Computed values

crystal, space group, case, functional, remark, result, experimental value
cubic perovskite HfPbO3, -, -, LAK, -, E_form -2.9 eV/atom, -
TiO2, P3221, under biaxial strain of -0.8% in the (0001) plane, PET-OMAD-S (machine-learned potential), -, mean atomic volume 19 A^3/atom, unstrained TiO2 (P42/mnm): volume 10.40 Å³/atom (diffraction)
FeBiO3, Pm-3m, -, DFT (PBEsol), -, mean atomic volume 11 A^3/atom, "FeBiO3 (R3c): volume 12.40 Å³/atom (10 K, diffraction)"
Pb2Lu, I4/mmm, -, WC, doubtful, average electron speed at the Fermi level 6.443 10⁵ m/s, -
VMoS2Se2, P-6m2, on the lattice of TaMoS2Se2, PBE+D3(BJ), -, density of states N(E) averaged over approximately E_F ± 0.2 eV 0.180 states/eV per atom; DOS spin polarization near E_F -23.51 %; largest atomic spin magnetic moment 0.895 μB, -
Ga3InO6, R3, "+2.4% uniaxial deformation along [0001], cell otherwise fixed", revPBE, -, calculated energy band gap 1.7 eV, (In0.25Ga0.75)2O3 (alloy): band gap 4.55 eV (film)
Al3B5N8, Pm, -, DFT (LDA), -, E_form -1.1 eV/atom, -
PdNi, P-6m2, -, DFT (r2SCAN), -, density of states N(E) averaged over approximately E_F ± 0.2 eV 1.369 states/eV per atom; DOS spin polarization near E_F -80.77 %; largest atomic spin magnetic moment 0.910 μB, -
PbGe3, P3m1, -, DFT (LDA), -, density of states N(E) averaged over approximately E_F ± 0.4 eV 0.200 states/eV per atom, -
Mg2PI, R3m, using the Mg2AsI cell parameters, PBE+D3(BJ), doubtful, mean clamped-ion dielectric constant 5.691, -
Cd3SSe2, I-4m2, -, SevenNet-0 (machine-learned potential), -, E_form -0.6 eV/atom, -
BP, R-3m, -, PET-MAD-S 1.6+D3(BJ) (machine-learned potential), -, mean atomic volume 12 A^3/atom, BP (F-43m): volume 11.77 Å³/atom (diffraction)